Calculated properties

zinc-blende SiC, -0.75% uniaxial deformation along [110] by PBE -> volume 10 Å³/atom; vs measured: unstrained SiC (F-43m): volume 10.35 Å³/atom (diffraction)
Ni2Cu2Al in I4/mmm by SevenNet-l3i5 (machine-learned potential) (remark: doubtful: it relaxed to a cell whose proportions differ from the given one's by over 8%) -> elastic constant C44 91.46 GPa, Poisson's ratio (Hill average) 0.368
MoVC in No. 156, biaxially strained by -0.5% in the (11-20) plane by r2SCAN -> calculated band gap 0.0 eV; vs measured: unstrained MoVC (hexagonal): band gap 0 eV (a metal, no gap)
K2Ag2SeTe in P4mm, +2.4% uniaxial strain along [001] by PBE -> lowest optical phonon at the zone centre (negative if imaginary) 12.99 cm⁻¹
ScAl2N3 in No. 156, +3% uniaxial deformation along [1-100] by AM05 -> calculated band gap 3.1 eV
paraguanajuatite (Bi2Se3) by PBE+D3(BJ) -> shear modulus (Hill average) 24.16 GPa, Young's modulus (Hill average) 60.15 GPa, elastic constant C11 87.13 GPa, elastic constant C12 23.67 GPa, elastic constant C13 25.25 GPa; vs measured: Bi2Se3 (R-3m): Young's modulus 58.6 GPa (film, polycrystalline, (00l)-textured, nanoindentation)
Ga3AlP3Sb in Pmm2, on the lattice of Ga3AlAs3Sb by PBEsol -> calculated band gap 0.3 eV
RbGaO2 in Fd-3m by HSE06@PBE -> calculated smallest direct gap 4.297 eV
Ta6CN2 in No. 149 by r2SCAN -> lattice constant a 5.329 Å, lattice constant c 4.927 Å, density 15.43 g/cm³, mean distance to the nearest neighbour 2.164 Å
Mg2Zn3SeTe4 in Imm2 by LDA -> volume 28 Å³/atom
ordered Cd0.5Zn0.5S in No. 160, -3% (0001) biaxial strain, out-of-plane dimension fixed by optB88-vdW -> energy relative to the unstrained cell 18.02 meV/atom, mean in-plane stress, positive in tension -4.574 GPa
ordered Co2Ti0.5Zr0.5Si2 in No. 12 by PET-OMat-S (machine-learned potential) -> lowest optical phonon at the zone centre (negative if imaginary) 106.6 cm⁻¹
ordered LiGa0.5Al0.5Ge in No. 160, shear strain of +3.6% between the [11-20] and [0001] directions by PBE -> energy relative to the unstrained cell 3.123 meV/atom, shear stress 1.504 GPa
SrSiSb in No. 146, at a pressure of 0.5 GPa by PBEsol -> density of states within about 0.4 eV of the Fermi level 0.441 states/eV per atom
rutile HfO2 in P42/mnm by LDA -> calculated band gap 3.8 eV; vs measured: HfO2 (monoclinic, P21/c): band gap 5.54 eV (single crystal, optical measurement quoted from earlier work)
ordered Hf0.5Ti0.5I4 in No. 3, +0.5% uniaxial deformation along [010] by PBE+D3(BJ) -> energy relative to the unstrained cell 0.027 meV/atom, uniaxial stress, positive in tension 0.086 GPa
LiNbO3-type TaLiO3, +2.4% (0001) biaxial strain, out-of-plane dimension fixed by SevenNet-l3i5+D3(BJ) (machine-learned potential) -> lowest optical phonon at the zone centre (negative if imaginary) 126.1 cm⁻¹
LuLaO3 in No. 156, constrained to the LaScO3 lattice by PW91 (remark: doubtful) -> mean electron mass 1.27 m_e
K5AgSe3 in P-62m by SevenNet-l3i5 (machine-learned potential) -> bulk modulus 20 GPa
NiCo4Si10 in No. 166, biaxially strained by +1.6% in the (10-10) plane by PBEsol -> calculated band gap 0.0 eV
Cr3GeC in No. 63 by PBE -> net moment 0.0 μB/atom
MoNb in No. 65, biaxially strained by +1.5% in the (100) plane by SCAN -> volume 17 Å³/atom
SnMoS2Te2 in No. 187, at a pressure of 4.5 GPa by LDA -> volume 21 Å³/atom
ordered VW0.5Mo0.5Te4 in No. 25, biaxially strained by -1.5% in the (010) plane by rev-vdW-DF2 -> longest distance from Te to its first shell of neighbours 2.741 Å, strain normal to the (010) plane 1.173 %
ZrV in No. 221, +2.4% strain along [001], no Poisson relaxation by MACE-MPA-0 (machine-learned potential) -> energy relative to the unstrained cell 4.254 meV/atom, uniaxial stress, positive in tension 3.039 GPa
Ru4Ir3 in P3m1, at 12 GPa by WC -> density of states within about 0.4 eV of the Fermi level 0.830 states/eV per atom
PbZnSi in No. 194 by PBEsol -> calculated band gap 0.0 eV
L11 NiCu in R-3m by PBE -> lowest optical phonon at the zone centre (negative if imaginary) 125.4 cm⁻¹
Hf5C2N3 in No. 12, biaxially strained by -3% in the (001) plane by PBE -> longest distance from C to its first shell of neighbours 2.295 Å, strain normal to the (001) plane 1.656 %
Mn in Im-3m by PBEsol -> density of states within about 0.2 eV of the Fermi level 2.090 states/eV per atom, mean Fermi velocity 3.219 10⁵ m/s
SnCsBr2I in No. 38, +2% strain along [001], no Poisson relaxation by PET-MAD-S 1.6 (machine-learned potential) -> energy relative to the unstrained cell 1.464 meV/atom, uniaxial stress, positive in tension 0.470 GPa
AuRbSe in No. 63 by HSE06@PBE -> calculated smallest direct gap 2.789 eV